Calculated properties

Al6CuIr (P-6m2, No. 187) by LDA => average volume per atom 15.0 Å³ per atom
B2 PdCu (Pm-3m), at 3 GPa by r²SCAN => average volume per atom 13.1 Å³ per atom [observed: PdCu (Pm-3m) at ambient pressure: volume = 13.34 Å³/atom (diffraction)]
Sr2Li2CTe (Pmn21, No. 31), uniaxial [100] strain of -0.8% by PET-OMat-S (machine-learned potential) => average volume per atom 23.1 Å³ per atom
SbFeO3 (R3c), spins alternating (0001) planes by LDA => average volume per atom 11.5 Å³ per atom
CdSTe4 (Pmn21) by PBEsol => average volume per atom 30.8 Å³ per atom
AlGaPSb (Pm, No. 6) by r²SCAN => average volume per atom 24.5 Å³ per atom
PtSn4-type Sn4Ir by PBE => average volume per atom 24.2 Å³ per atom [observed: Sn4Ir (I41/acd): volume = 22.66 Å³/atom (diffraction)]
PtPdSi2 (Pmn21, No. 31), under biaxial strain of +3% in the (001) plane by PBE => average volume per atom 15.7 Å³ per atom
NbHf3O8 (P-4m2, No. 115), under biaxial strain of +2% in the (001) plane by PBE => average volume per atom 11.6 Å³ per atom
AlNi4As3 (P-3m1, No. 164), P-3m1-type order, 25% pairs of dissimilar atoms by PBEsol => average volume per atom 13.8 Å³ per atom
purple plague (AuAl2) (Fm-3m, No. 225), at 6 gigapascals by PBEsol => average volume per atom 17.2 Å³ per atom [observed: AuAl2 (Fm-3m) at ambient pressure: volume = 18.00 Å³/atom (diffraction)]
GaAlO3 (R3c, No. 161) by SevenNet-l3i5 (machine-learned potential) => average volume per atom 9.4 Å³ per atom
AuK5As2 (P63/mmc, No. 194) by PBEsol => average volume per atom 33.6 Å³ per atom [observed: volume = 34.15 Å³/atom (diffraction)]
Ni6Ca2P5 (I4/mmm, No. 139), uniaxial [001] strain of -1.5% by MACE-MPA-0 (machine-learned potential) => average volume per atom 13.7 Å³ per atom
PbHfBa2O6 (P4/mmm, No. 123) by SevenNet-0 (machine-learned potential) => average volume per atom 15.6 Å³ per atom
GeSi2N4 (P21/m, No. 11), uniaxial [010] strain of +1.6% by GFN1-xTB (tight binding) => average volume per atom 11.9 Å³ per atom
Zn3Mg2O5 (Imm2, No. 44), under biaxial strain of +1% in the (010) plane by rigid-ion Morse (force field) => average volume per atom 12.0 Å³ per atom
rhombohedral BaTiO3 (R3m) by SevenNet-l3i5+D3(BJ) (machine-learned potential) => average volume per atom 13.1 Å³ per atom [observed: volume = 12.83 Å³/atom (diffraction)]
Ir3Ni3GeSi2 (P-6) by PBE => average volume per atom 12.8 Å³ per atom
SrSnPb2 (P4/mmm), at 0.5 GPa by PET-MAD-S 1.6 (machine-learned potential) => average volume per atom 30.3 Å³ per atom
MoTi2N3 (P-3m1, No. 164) by r²SCAN => average volume per atom 9.7 Å³ per atom
PbBi3 (Cm, No. 8) by PBE => average volume per atom 35.7 Å³ per atom
BiAgRbCsCl6 (F-43m, No. 216) by MACE-MPA-0 (machine-learned potential) => average volume per atom 32.9 Å³ per atom
In2Ga3P4As (Imm2), +1.6% biaxial strain in the (010) plane by GFN1-xTB (tight binding) => average volume per atom 24.3 Å³ per atom
Ru2PbSrO6 (I-42m, No. 121), under biaxial strain of +0.8% in the (100) plane by PBE => average volume per atom 12.6 Å³ per atom
MoWS3Se (P3m1, No. 156) by PBE+D3(BJ) => average volume per atom 17.9 Å³ per atom
InCuO3 (R3m, No. 160), uniaxial [0001] strain of -0.8% by SevenNet-l3i5 (machine-learned potential) => average volume per atom 11.7 Å³ per atom
CdZnGe (P-6m2), at 8 GPa by LDA => average volume per atom 16.5 Å³ per atom
NbTa3S8 (Pmm2, No. 25) by PBE+D3(BJ) => average volume per atom 18.3 Å³ per atom
SnSi3C4 (P-43m), -0.8% uniaxial strain along [111] by LDA => average volume per atom 11.3 Å³ per atom
Sn2CuAu (P3m1, No. 156) by PBEsol => average volume per atom 20.4 Å³ per atom
Ti2ZnCdO6 (R3, No. 146), under biaxial strain of -0.5% in the (0001) plane by PBEsol => average volume per atom 10.9 Å³ per atom